{"formula": "orthorhombic SnO2", "sg": "No. 74", "measured": "SnO2 (cassiterite, P42/mnm): density 6.99 g/cm³ (pure material)", "xc": "GGA-PBEsol", "crystal density [g cm⁻³]": 3.850, "mean nearest-neighbour distance [Å]": 1.973, "unit-cell parameter a [Å]": 4.017, "cell parameter along the b axis [Å]": 12.85, "c [Å]": 10.08, "mean bond length between the Sn site and its 4 nearest neighbours [Å]": 2.005}
{"formula": "trigonal RuCoPtSi6", "sg": "No. 164", "case": "P-3m1 order with 33% unlike pairs", "xc": "GGA-PBEsol", "crystal density [g cm⁻³]": 6.730, "mean nearest-neighbour distance [Å]": 2.349, "unit-cell parameter a [Å]": 3.863, "c [Å]": 19.99}
{"formula": "tetragonal Cd2HfZrO6", "sg": "No. 123", "xc": "GGA-PBE", "crystal density [g cm⁻³]": 7.000, "mean nearest-neighbour distance [Å]": 2.228, "unit-cell parameter a [Å]": 4.122, "c [Å]": 8.246, "mean bond length between the Cd site and its 12 nearest neighbours [Å]": 2.915}
{"formula": "hexagonal In2NP", "sg": "No. 187", "xc": "PBE+D3(BJ)", "crystal density [g cm⁻³]": 4.688, "mean nearest-neighbour distance [Å]": 2.298, "unit-cell parameter a [Å]": 3.981, "c [Å]": 7.088, "mean bond length between the In site and its 3 nearest neighbours [Å]": 2.298}
{"formula": "tetragonal Li3AuBr4", "sg": "No. 139", "xc": "GGA-PBE", "crystal density [g cm⁻³]": 4.909, "mean nearest-neighbour distance [Å]": 2.746, "unit-cell parameter a [Å]": 5.496, "c [Å]": 12.03, "mean bond length between the Li site and its 6 nearest neighbours [Å]": 2.810}
{"formula": "hexagonal CrAl2", "sg": "No. 191", "xc": "GGA-PBEsol", "crystal density [g cm⁻³]": 4.351, "mean nearest-neighbour distance [Å]": 2.497, "unit-cell parameter a [Å]": 4.267, "c [Å]": 2.565, "mean bond length between the Al site and its 3 nearest neighbours [Å]": 2.463}
{"formula": "tetragonal BaSrZr2O6", "sg": "No. 123", "xc": "GGA-PBEsol", "crystal density [g cm⁻³]": 5.796, "mean nearest-neighbour distance [Å]": 2.252}
{"formula": "fluorite CdF2", "sg": "Fm-3m", "measured": "density 6.33 g/cm³ (298 K), a = 5.388 Å (cubic)", "xc": "GGA-PBEsol", "crystal density [g cm⁻³]": 6.358, "mean nearest-neighbour distance [Å]": 2.337, "unit-cell parameter a [Å]": 5.396, "mean bond length between the Cd site and its 8 nearest neighbours [Å]": 2.337}
{"formula": "trigonal ScTaP2", "sg": "No. 164", "xc": "GGA-PBEsol", "crystal density [g cm⁻³]": 7.048, "mean nearest-neighbour distance [Å]": 2.527}
{"formula": "orthorhombic Sn2BiNbO6", "sg": "No. 25", "xc": "GGA-PBEsol", "crystal density [g cm⁻³]": 6.476, "mean nearest-neighbour distance [Å]": 2.056, "unit-cell parameter a [Å]": 3.837, "cell parameter along the b axis [Å]": 7.919, "c [Å]": 5.361, "mean bond length between the Sn site and its 8 nearest neighbours [Å]": 2.710}
{"formula": "trigonal TiSiO4", "sg": "No. 150", "xc": "r²SCAN", "crystal density [g cm⁻³]": 2.099, "mean nearest-neighbour distance [Å]": 1.694, "unit-cell parameter a [Å]": 5.249, "c [Å]": 9.280, "mean bond length between the Ti site and its 4 nearest neighbours [Å]": 1.807}
{"formula": "orthorhombic PtPb4", "sg": "No. 68", "xc": "r²SCAN", "crystal density [g cm⁻³]": 12.21, "mean nearest-neighbour distance [Å]": 2.896, "unit-cell parameter a [Å]": 6.755, "cell parameter along the b axis [Å]": 12.25, "c [Å]": 6.734, "mean bond length between the Pb site and its 4 nearest neighbours [Å]": 3.102}
{"formula": "orthorhombic Pt3Cd3Ge2", "sg": "No. 25", "xc": "GGA-PBEsol", "crystal density [g cm⁻³]": 12.32, "mean nearest-neighbour distance [Å]": 2.649, "unit-cell parameter a [Å]": 4.002, "cell parameter along the b axis [Å]": 6.824, "c [Å]": 5.270, "mean bond length between the Ge site and its 12 nearest neighbours [Å]": 3.014}
{"formula": "A15 Nb3Ge", "sg": "No. 223", "measured": "density 8.47 g/cm³ (β-W type, X-ray density), a = 5.144 Å (powder, X-ray diffraction)", "xc": "r²SCAN", "crystal density [g cm⁻³]": 8.574, "mean nearest-neighbour distance [Å]": 2.648, "unit-cell parameter a [Å]": 5.144, "mean bond length between the Nb site and its 14 nearest neighbours [Å]": 2.989}
{"formula": "monoclinic Bi2SiWO8", "sg": "No. 6", "xc": "rev-vdW-DF2", "crystal density [g cm⁻³]": 6.891, "mean nearest-neighbour distance [Å]": 1.803, "unit-cell parameter a [Å]": 4.914, "cell parameter along the b axis [Å]": 7.197, "c [Å]": 5.210, "cell angle beta (conventional cell) [deg]": 97.61}
{"formula": "trigonal V4SeTe7", "sg": "No. 156", "xc": "rev-vdW-DF2", "crystal density [g cm⁻³]": 6.652, "mean nearest-neighbour distance [Å]": 2.668, "unit-cell parameter a [Å]": 3.556, "c [Å]": 26.80, "mean bond length between the V site and its 6 nearest neighbours [Å]": 2.678}